First-principles data

DFT (PBE) run on Co6 Ti1 W1 (P4/mmm), ε_biax = +0.75% in the (001) plane finished: volume per atom = 11.6 Å³/atom
DFT (r2SCAN) run on lead zirconate titanate 50/50 (Fm3̄m) finished: volume per atom = 13.3 Å³/atom
MACE-MPA-0+D3(BJ) (machine-learned potential) run on Ba2 O9 Sr1 Ti3 (P4/mmm) finished: volume per atom = 12.6 Å³/atom
EAM (force field) run on Fe3 Ni3 Pt2 (P4mm) finished: volume per atom = 11.6 Å³/atom
rVV10 run on molybdic oxide (Cmcm) finished: volume per atom = 12.8 Å³/atom [observed: MoO3 (Pnma): volume 12.68 Å³/atom (293 K, diffraction)]
DFT (PBEsol) run on Mo1 O6 W1 (P4/mmm), ε_biax = +1.5% in the (001) plane finished: volume per atom = 14.0 Å³/atom
DFT (PBE) run on As3 Ga2 In2 P1 (P3m1) finished: volume per atom = 26.1 Å³/atom
DFT (PBE) run on Li2 Nb1 O6 Ta1 (C2/c) finished: volume per atom = 12.5 Å³/atom
PET-OMat-S (machine-learned potential) run on germanium oxide (P6₃/mmc) finished: volume per atom = 21.2 Å³/atom [observed: GeO2 (P42/mnm): volume 9.26 Å³/atom (diffraction)]
PET-OMat-S+D3(BJ) (machine-learned potential) run on Au1 Ga1 Ge1 Se4 (I4̄) finished: volume per atom = 24.4 Å³/atom
DFT (r2SCAN) run on hexagonal dicobalt germanide, pressure: 8 GPa finished: volume per atom = 10.8 Å³/atom
non-SCC DFTB (tight binding) run on beta-quartz silicon(IV) oxide finished: volume per atom = 13.0 Å³/atom [observed: volume 13.23 Å³/atom (diffraction)]